Simulation summary

CsCl-type lithium auride [Pm-3m, no. 221] by PBE+D3(BJ) → volume 14.3 Å³/atom
Al2PAs [P3m1], -3% uniaxial strain along [0001] by PET-MAD-S 1.6 (machine-learned potential) → volume 21.3 Å³/atom
monoclinic SiO2 (silicon dioxide) [C2, no. 5] by MACE-MPA-0 (machine-learned potential) → volume 17.5 Å³/atom; vs experimental value: SiO2 (P3221): volume = 12.57 Å³/atom (diffraction)
orthorhombic Al2Sr4PN [Amm2, no. 38] by PBE → volume 29.3 Å³/atom
tetragonal Ta2O5 (tantalum(V) oxide) [I4/mmm, no. 139] by PBE → volume 19.3 Å³/atom; vs experimental value: Ta2O5 (Pmmm): volume = 12.73 Å³/atom (diffraction)
hexagonal zinc(II) sulfide by PBE → volume 20.2 Å³/atom; vs experimental value: volume = 19.81 Å³/atom (diffraction)
FeB-type hafnium monosilicide by PBE → volume 17.1 Å³/atom; vs experimental value: volume = 16.97 Å³/atom (diffraction)
α-molybdenum diboride [P6/mmm, no. 191] by AM05 → volume 8.6 Å³/atom; vs experimental value: volume = 8.27 Å³/atom (diffraction)